Calculated properties

Formula & Space group & Method & Calculated bandgap [eV] & lab value \\
\hline
tetragonal cuprous aluminum tetrabromide (CuAlBr4) & P-42c, No. 112 & HSE06 & 3.9 & optical gap = 4.39 eV (powder, diffuse reflectance onset) \\
CuP4S3I & P-1 & HSE06 & 2.7 & - \\